Computed values

In experiments on Ag3Sb (Pmmn), a = 4.85, b = 5.99, c = 5.24 Å (diffraction, on the paper's own axes). In experiments on unstrained Ag3Sb (dyscrasite, Pmm2), the density is 9.71 g/cm³ (measured specific gravity).
Task: estimate the PBE result for orthorhombic Ag3Sb [Pmmn] (+1% biaxial strain in the (010) plane).
Answer: lattice constant a 4.950 Å, lattice constant b 5.967 Å, lattice constant c 5.440 Å, density 9.206 g/cm³, mean distance to the nearest neighbour 2.975 Å and shortest distance from Sb to its first shell of neighbours 2.984 Å

Q: What does PBEsol give for tetragonal Sr2RuO2S2 [I4/mmm] (-1.5% biaxial strain in the (110) plane)?
A: The lattice constant a is 4.011 Å, the lattice constant c is 14.45 Å, the density is 5.324 g/cm³, the mean distance to the nearest neighbour is 2.325 Å, the shortest distance from Ru to its first shell of neighbours is 2.005 Å and the longest distance from Ru to its first shell of neighbours is 2.005 Å.

Q: What does PBEsol give for rhombohedral MgZnO2 [R3m] (+0.8% biaxial strain in the (0001) plane)?
A: The lattice constant a is 3.260 Å, the lattice constant c is 15.61 Å, the density is 4.218 g/cm³, the mean distance to the nearest neighbour is 1.976 Å, the shortest distance from O to its first shell of neighbours is 1.974 Å and the longest distance from O to its first shell of neighbours is 1.993 Å.

Task: estimate the PBEsol result for GeSi3O8 [C2] (at 16 GPa).
Answer: lattice constant a 6.353 Å, lattice constant b 6.265 Å, lattice constant c 6.087 Å, density 3.905 g/cm³, mean distance to the nearest neighbour 1.622 Å and shortest distance from Si to its first shell of neighbours 1.607 Å

Q: What does PBEsol give for orthorhombic NbW3O8 [Cmmm] (+4.5% uniaxial strain along [001]) (remark: doubtful: the cells may differ in a second way, such as a distortion that only some of them made, so their differences needn't come from the stated change)?
A: The lattice constant a is 6.869 Å, the lattice constant b is 6.928 Å, the density is 9.363 g/cm³, the mean distance to the nearest neighbour is 1.985 Å, the shortest distance from O to its first shell of neighbours is 1.952 Å and the longest distance from O to its first shell of neighbours is 2.110 Å.

Measurements on HfO2 (phase not stated) at ambient pressure find a density of 10.2 g/cm³.
Q: What does PBEsol give for anatase HfO2 [I41/amd] (at 9 GPa)?
A: The lattice constant a is 3.936 Å, the lattice constant c is 10.21 Å, the density is 8.842 g/cm³ and the mean distance to the nearest neighbour is 2.021 Å.

Task: estimate the PBE result for rhombohedral Co2CrFe3O8 [R-3m].
Answer: lattice constant a 5.849 Å, lattice constant c 14.69 Å, density 5.326 g/cm³, mean distance to the nearest neighbour 1.933 Å, shortest distance from Fe to its first shell of neighbours 2.025 Å and longest distance from Fe to its first shell of neighbours 2.054 Å

Task: estimate the PBEsol result for tetragonal Cd3SeTe2 [I-4m2].
Answer: lattice constant a 4.513 Å, lattice constant c 18.95 Å, density 5.780 g/cm³ and mean distance to the nearest neighbour 2.734 Å

Q: What does PBEsol give for orthorhombic MnFe2Pd4Ni5 [Pmm2] (+2.4% biaxial strain in the (100) plane)?
A: The lattice constant a is 3.579 Å, the lattice constant b is 3.778 Å, the lattice constant c is 11.10 Å, the density is 9.802 g/cm³, the mean distance to the nearest neighbour is 2.517 Å and the shortest distance from Mn to its first shell of neighbours is 2.584 Å.

Task: estimate the PBE result for monoclinic Ta3W2Ru5 [P2/m] (-2% biaxial strain in the (001) plane).
Answer: lattice constant a 6.828 Å, lattice constant b 2.941 Å, lattice constant c 7.719 Å, density 15.31 g/cm³, mean distance to the nearest neighbour 2.640 Å and shortest distance from Ru to its first shell of neighbours 2.608 Å

Q: What does PBEsol give for monoclinic GaAl7N8 [Cm]?
A: The lattice constant a is 10.03 Å, the lattice constant b is 6.242 Å, the lattice constant c is 5.406 Å, the density is 3.638 g/cm³, the mean distance to the nearest neighbour is 1.894 Å and the β of the conventional cell is 90.01 °.

Q: What does r2SCAN+rVV10 give for rhombohedral GaBAsP [R3m] (+1.5% uniaxial strain along [1-100])?
A: The lattice constant a is 3.647 Å, the lattice constant c is 17.85 Å, the density is 4.558 g/cm³, the mean distance to the nearest neighbour is 2.095 Å, the shortest distance from As to its first shell of neighbours is 2.191 Å and the longest distance from As to its first shell of neighbours is 2.431 Å.